First-principles data

When a 2D sheet of CdI2-type HfS$_2$ (number of layers: 1) is calculated with rev-vdW-DF2, the valence band maximum below the vacuum level is 6.7 eV. We ran PBEsol on a substitutional phosphorus impurity at the sulfur site (P$_{\mathrm{S}}$) in a sheet of InS (12.5% P-doped) and found that its valence band maximum below the vacuum level is 5.9 eV. We ran PBE+D3(BJ) on a 2D sheet of ordered SnS$_{0.5}$Se$_{1.5}$ [P$\bar{3}$m1, No. 164] (number of layers: 1) and found that its valence band maximum below the vacuum level is 6.1 eV. We ran optB88-vdW on a 2D sheet of W$_2$MoS$_6$ [Cm, No. 8] (2-layer-thick film) (remark: doubtful) and found that its valence band maximum below the vacuum level is 5.5 eV. When a (11$\bar{2}$0)-oriented surface of Ga$_2$CS [R3m, No. 160] (7.0 Å thick layer) is calculated with PBE+D3(BJ), the valence band maximum below the vacuum level is 5.2 eV. We ran PBE on a (11$\bar{2}$0)-oriented surface of ordered Ga$_{0.5}$Al$_{0.5}$P [P3m1, No. 156] (3.8 Å thick layer) and found that its valence band maximum below the vacuum level is 5.9 eV. When a (010)-oriented surface of M'-YTaO$_4$ (16.3 Å thick layer) is calculated with PBE, the valence band maximum below the vacuum level is 7.6 eV. We ran LDA on a neutral missing selenium atom (v$_{\mathrm{Se}}$) (next to 2 Bi and 1 Sc) in a sheet of ScBiSSeTe (20 atoms/cell) (remark: doubtful) and found that its valence band maximum below the vacuum level is 5.3 eV. We ran LDA on a 2D sheet of As$_2$Se$_3$ [R$\bar{3}$m, No. 166] (2-layer-thick film) and found that its valence band maximum below the vacuum level is 5.1 eV. When a (110)-oriented surface of CsCl-type TlI (8.9 Å thick layer) is calculated with HSE06@PBE, the valence band maximum below the vacuum level is 5.9 eV. Experiment gives TlI (Cmcm) an ionisation energy of 5.6 eV (photoelectric emission). We ran WC on a (010) film of Ga2Se3 (about 12 Å thick, with S for the outermost Se) and found that its valence band maximum below the vacuum level is 5.3 eV. We ran rev-vdW-DF2 on a sheet of Ge2TeSe [Pmc21] (2 layers) (remark: doubtful: the cells may differ in a second way, such as a distortion that only some of them made, so their differences needn't come from the stated change) and found that its valence band maximum below the vacuum level is 4.4 eV. When a (100)-oriented surface of Cd$_2$ZnS$_3$ [C2, No. 5] (18.0 Å thick layer) is calculated with r2SCAN+D4, the valence band maximum below the vacuum level is 6.3 eV. When a (010)-oriented surface of ordered Hf$_{0.5}$Zr$_{0.5}$S$_2$ [P2$_1$/c, No. 14] (12.5 Å thick layer) is calculated with PBE, the valence band maximum below the vacuum level is 6.4 eV. When a (101)-oriented surface of ordered Sr$_{0.5}$Ba$_{0.5}$H$_2$ [P4/mmm, No. 123] (14.1 Å thick layer) is calculated with PBEsol, the valence band maximum below the vacuum level is 4.0 eV. We ran WC on a sheet of α-GeSe [Pnma] (1 layer) and found that its valence band maximum below the vacuum level is 4.6 eV. As measured, GeSe (orthorhombic layered, Pnma) has an ionisation energy of 5.48 eV (XPS).